First-principles data

We ran PET-OMat-S+D3(BJ) (machine-learned potential) on trigonal silicon monophosphide in P-3m1, no. 164 and found that its lattice thermal conductivity at 300 K, averaged over x, y and z is 61.02 W/m-K, its lattice contribution to the thermal conductivity normal to the c axis at 300 K is 88.53 W/m-K, its lattice thermal conductivity κ_L along c at 300 K is 6.006 W/m-K and its κ_l,avg (300 K, no isotope scattering) is 62.59 W/m-K. We ran PET-MAD-S 1.6 (machine-learned potential) on rhombohedral InGaAl2P4 in R3m, no. 160 and found that its lattice thermal conductivity at 300 K, averaged over x, y and z is 29.18 W/m-K, its lattice contribution to the thermal conductivity normal to the c axis at 300 K is 37.19 W/m-K and its κ_l,avg (300 K, no isotope scattering) is 29.49 W/m-K. When rutile-type silicon(IV) oxide (-2% uniaxial strain along [100]) is calculated with PET-OMAD-S+D3(BJ) (machine-learned potential), the lattice thermal conductivity at 300 K, averaged over x, y and z is 100.1 W/m-K, the lattice contribution to the thermal conductivity normal to the c axis at 300 K is 84.01 W/m-K, the lattice thermal conductivity κ_L along c at 300 K is 132.3 W/m-K and the κ_l,avg (300 K, no isotope scattering) is 102.7 W/m-K. In the lab, unstrained SiO2 (P42/mnm) shows a thermal conductivity of 80 W/(m K) (single crystal, 295 K, time-domain thermoreflectance). We ran PET-OMat-S (machine-learned potential) on orthorhombic InAl2N3 in Imm2, no. 44 and found that its lattice thermal conductivity at 300 K, averaged over x, y and z is 73.20 W/m-K and its κ_l,avg (300 K, no isotope scattering) is 73.57 W/m-K. When zinc-blende ZnS is calculated with DFT-r2SCAN (remark: doubtful: two programs disagree under PBEsol), the lattice thermal conductivity at 300 K, averaged over x, y and z is 33.75 W/m-K and the κ_l,avg (300 K, no isotope scattering) is 38.42 W/m-K. As measured, it has a thermal conductivity of 26.6 W/(m K) (sphalerite). We ran DFT-PBEsol on trigonal Mg2BeZn3Te6 in P3m1, no. 156 (remark: doubtful) and found that its lattice thermal conductivity at 300 K, averaged over x, y and z is 8.120 W/m-K, its lattice thermal conductivity κ_L along c at 300 K is 5.051 W/m-K and its κ_l,avg (300 K, no isotope scattering) is 8.392 W/m-K. We ran PET-OMAD-S (machine-learned potential) on tetragonal mercury monoxide in I4/m, no. 87 (remark: doubtful: it relaxed to a cell whose proportions differ from the given one's by over 8%) and found that its lattice thermal conductivity at 300 K, averaged over x, y and z is 2.179 W/m-K, its lattice contribution to the thermal conductivity normal to the c axis at 300 K is 2.666 W/m-K, its lattice thermal conductivity κ_L along c at 300 K is 1.205 W/m-K and its κ_l,avg (300 K, no isotope scattering) is 2.183 W/m-K. When SrMg5N2Sb2 in I4/mmm is calculated with PET-OMat-S+D3(BJ) (machine-learned potential), the lattice thermal conductivity at 300 K, averaged over x, y and z is 3.909 W/m-K, the lattice contribution to the thermal conductivity normal to the c axis at 300 K is 4.228 W/m-K, the lattice thermal conductivity κ_L along c at 300 K is 3.271 W/m-K and the κ_l,avg (300 K, no isotope scattering) is 3.951 W/m-K. When monoclinic ordered GeS0.5Te0.5 in Cm, no. 8 is calculated with PET-MAD-S 1.6 (machine-learned potential) (remark: doubtful: it relaxed to a cell whose proportions differ from the given one's by over 8%), the lattice thermal conductivity at 300 K, averaged over x, y and z is 1.793 W/m-K and the κ_l,avg (300 K, no isotope scattering) is 1.811 W/m-K. We ran DFT-r2SCAN on trigonal Mg2ZnAs2 in P3m1, no. 156 (-1.5% biaxial strain in the (0001) plane) and found that its lattice thermal conductivity at 300 K, averaged over x, y and z is 2.140 W/m-K, its lattice contribution to the thermal conductivity normal to the c axis at 300 K is 2.553 W/m-K, its lattice thermal conductivity κ_L along c at 300 K is 1.313 W/m-K and its κ_l,avg (300 K, no isotope scattering) is 2.164 W/m-K. When rhombohedral aluminum(III) oxide in R3m, no. 160 (+3% biaxial strain in the (0001) plane) is calculated with PET-MAD-S 1.6 (machine-learned potential), the lattice thermal conductivity at 300 K, averaged over x, y and z is 11.28 W/m-K, the lattice contribution to the thermal conductivity normal to the c axis at 300 K is 10.20 W/m-K, the lattice thermal conductivity κ_L along c at 300 K is 13.46 W/m-K and the κ_l,avg (300 K, no isotope scattering) is 11.29 W/m-K. In the lab, unstrained Al2O3 (corundum, R-3c) shows a thermal conductivity of 40 W/(m K), a thermal conductivity of 0.3 W/(cm K) (in the basal plane, 298 K) and a thermal conductivity of 38.9 W/(m K) (along c, 298 K). When trigonal ScIn2N3 in P-3m1, no. 164 (-1% biaxial strain in the (0001) plane) is calculated with PET-OMat-S+D3(BJ) (machine-learned potential), the lattice thermal conductivity at 300 K, averaged over x, y and z is 10.91 W/m-K, the lattice contribution to the thermal conductivity normal to the c axis at 300 K is 11.33 W/m-K, the lattice thermal conductivity κ_L along c at 300 K is 10.07 W/m-K and the κ_l,avg (300 K, no isotope scattering) is 10.92 W/m-K. When rhombohedral ordered SrS0.5Se0.5 in R-3m, no. 166 is calculated with PET-OMat-S+D3(BJ) (machine-learned potential), the lattice thermal conductivity at 300 K, averaged over x, y and z is 7.651 W/m-K, the lattice contribution to the thermal conductivity normal to the c axis at 300 K is 7.389 W/m-K, the lattice thermal conductivity κ_L along c at 300 K is 8.175 W/m-K and the κ_l,avg (300 K, no isotope scattering) is 7.819 W/m-K. We ran PET-OMAD-S+D3(BJ) (machine-learned potential) on 2H-tungsten(IV) sulfide (+1% biaxial strain in the (0001) plane) and found that its lattice thermal conductivity at 300 K, averaged over x, y and z is 109.4 W/m-K, its lattice contribution to the thermal conductivity normal to the c axis at 300 K is 160.8 W/m-K, its lattice thermal conductivity κ_L along c at 300 K is 6.440 W/m-K and its κ_l,avg (300 K, no isotope scattering) is 138.5 W/m-K. In experiments on unstrained WS2 (P63/mmc), the thermal conductivity is 53 W/(m K) (bilayer), the thermal conductivity is 124 W/(m K) (in the basal plane, 295 K) and the thermal conductivity is 1.7 W/(m K) (along c, 295 K). When Li3VO4 in P-43m is calculated with DFT-r2SCAN, the lattice thermal conductivity at 300 K, averaged over x, y and z is 17.84 W/m-K and the κ_l,avg (300 K, no isotope scattering) is 18.08 W/m-K. When AlBN2 in R3m (-1.5% uniaxial strain along [0001]) is calculated with PET-OMat-S (machine-learned potential), the lattice thermal conductivity at 300 K, averaged over x, y and z is 31.19 W/m-K, the lattice contribution to the thermal conductivity normal to the c axis at 300 K is 30.97 W/m-K and the κ_l,avg (300 K, no isotope scattering) is 31.59 W/m-K. When 1T-HfS2 in P-3m1 is calculated with rev-vdW-DF2, the lattice thermal conductivity at 300 K, averaged over x, y and z is 12.41 W/m-K, the lattice contribution to the thermal conductivity normal to the c axis at 300 K is 17.00 W/m-K and the κ_l,avg (300 K, no isotope scattering) is 12.50 W/m-K. When GeSi2N4 in Fd-3m (at 2.5 GPa) is calculated with PET-OMat-S (machine-learned potential), the lattice thermal conductivity at 300 K, averaged over x, y and z is 78.76 W/m-K and the κ_l,avg (300 K, no isotope scattering) is 86.77 W/m-K. We ran DFT-r2SCAN on trigonal PbSi7 in P3m1, no. 156 (remark: doubtful: two programs disagree under PBEsol; metallic, and in good metals electrons carry most of the heat; the lattice part leaves out scattering by electrons, so may be too high) and found that its lattice thermal conductivity at 300 K, averaged over x, y and z is 29.10 W/m-K, its lattice contribution to the thermal conductivity normal to the c axis at 300 K is 39.19 W/m-K and its κ_l,avg (300 K, no isotope scattering) is 30.58 W/m-K. We ran PET-MAD-S 1.6 (machine-learned potential) on rhombohedral ordered CdS0.6Se0.4 in R3m, no. 160 and found that its lattice thermal conductivity at 300 K, averaged over x, y and z is 5.314 W/m-K, its lattice contribution to the thermal conductivity normal to the c axis at 300 K is 5.785 W/m-K, its lattice thermal conductivity κ_L along c at 300 K is 4.372 W/m-K and its κ_l,avg (300 K, no isotope scattering) is 5.463 W/m-K. When cubic cadmium monosulfide in F-43m, no. 216 (+1% biaxial strain in the (111) plane) is calculated with PET-MAD-S 1.6 (machine-learned potential), the lattice thermal conductivity at 300 K, averaged over x, y and z is 16.36 W/m-K, the lattice contribution to the thermal conductivity normal to the c axis at 300 K is 16.45 W/m-K, the lattice thermal conductivity κ_L along c at 300 K is 16.18 W/m-K and the κ_l,avg (300 K, no isotope scattering) is 17.23 W/m-K. In experiments on unstrained CdS (P63mc), the thermal conductivity is 20 W/(m K) (300 K, approximate) and the thermal conductivity is 20 W/(m K) (along c, 300 K). In experiments on unstrained CdS (greenockite, P63mc), the thermal conductivity is 14 W/(m K) (in the basal plane). We ran DFT-PBEsol on cubic SrF2 in Fm-3m and found that its lattice thermal conductivity at 300 K, averaged over x, y and z is 8.031 W/m-K and its κ_l,avg (300 K, no isotope scattering) is 8.042 W/m-K. Measurements on it find a thermal conductivity of 8.5 W/(m K) (single crystal). When Ga8P7As in F-43m is calculated with PET-MAD-S 1.6+D3(BJ) (machine-learned potential), the lattice thermal conductivity at 300 K, averaged over x, y and z is 48.02 W/m-K and the κ_l,avg (300 K, no isotope scattering) is 50.16 W/m-K. When chalcopyrite silver thioaluminate is calculated with PET-MAD-S 1.6 (machine-learned potential), the lattice thermal conductivity at 300 K, averaged over x, y and z is 1.321 W/m-K, the lattice contribution to the thermal conductivity normal to the c axis at 300 K is 1.400 W/m-K, the lattice thermal conductivity κ_L along c at 300 K is 1.163 W/m-K and the κ_l,avg (300 K, no isotope scattering) is 1.326 W/m-K. When trigonal GaAl2Sb3 in P3m1, no. 156 (at 8 GPa) is calculated with PET-OMAD-S (machine-learned potential), the lattice thermal conductivity at 300 K, averaged over x, y and z is 11.94 W/m-K, the lattice contribution to the thermal conductivity normal to the c axis at 300 K is 12.93 W/m-K, the lattice thermal conductivity κ_L along c at 300 K is 9.963 W/m-K and the κ_l,avg (300 K, no isotope scattering) is 12.07 W/m-K. When cubic Ca3HgF8 in Pm-3m, no. 221 is calculated with PET-MAD-S 1.6 (machine-learned potential), the lattice thermal conductivity at 300 K, averaged over x, y and z is 3.348 W/m-K and the κ_l,avg (300 K, no isotope scattering) is 3.356 W/m-K. We ran PET-MAD-S 1.6 (machine-learned potential) on hexagonal cadmium(II) selenide (remark: doubtful) and found that its lattice thermal conductivity at 300 K, averaged over x, y and z is 7.287 W/m-K, its lattice contribution to the thermal conductivity normal to the c axis at 300 K is 7.113 W/m-K, its lattice thermal conductivity κ_L along c at 300 K is 7.634 W/m-K and its κ_l,avg (300 K, no isotope scattering) is 7.457 W/m-K. In the lab, it shows a thermal conductivity of 0.063 W/(cm K) (300 K), a thermal conductivity of 6.2 W/(m K) (hexagonal, point group 6mm, single crystal, in the basal plane, 293 K) and a thermal conductivity of 6.9 W/(m K) (hexagonal, point group 6mm, single crystal, along c, 293 K). We ran PET-MAD-S 1.6 (machine-learned potential) on GeSiO4 in Cmmm (-1% biaxial strain in the (001) plane) and found that its lattice thermal conductivity at 300 K, averaged over x, y and z is 55.26 W/m-K and its κ_l,avg (300 K, no isotope scattering) is 58.28 W/m-K. When In3P2Bi in I-4m2 is calculated with DFT-r2SCAN, the lattice thermal conductivity at 300 K, averaged over x, y and z is 6.414 W/m-K, the lattice contribution to the thermal conductivity normal to the c axis at 300 K is 7.526 W/m-K and the κ_l,avg (300 K, no isotope scattering) is 6.423 W/m-K. We ran PET-OMAD-S (machine-learned potential) on orthorhombic ordered InTe0.5S0.5 in Pmn21, no. 31 (+2.4% uniaxial strain along [001]) and found that its lattice thermal conductivity at 300 K, averaged over x, y and z is 1.450 W/m-K and its κ_l,avg (300 K, no isotope scattering) is 1.455 W/m-K. We ran PET-OMAD-S+D3(BJ) (machine-learned potential) on trigonal Al3P2Sb in P3m1, no. 156 (-1.6% uniaxial strain along [11-20]) and found that its lattice thermal conductivity at 300 K, averaged over x, y and z is 22.04 W/m-K, its lattice contribution to the thermal conductivity normal to the c axis at 300 K is 26.47 W/m-K, its lattice thermal conductivity κ_L along c at 300 K is 13.18 W/m-K and its κ_l,avg (300 K, no isotope scattering) is 22.21 W/m-K. We ran DFT-r2SCAN on SrNbNO2 in I4cm and found that its lattice thermal conductivity at 300 K, averaged over x, y and z is 5.372 W/m-K, its lattice contribution to the thermal conductivity normal to the c axis at 300 K is 5.539 W/m-K and its κ_l,avg (300 K, no isotope scattering) is 5.379 W/m-K.